crystal, space group, method, volume per atom [Å³/atom], measured
CsAlO4Te, Pnma, DFT (r2SCAN), 18.5, -
NaSiBO4, P21/c, DFT (r2SCAN), 10.5, volume 10.20 Å³/atom (diffraction)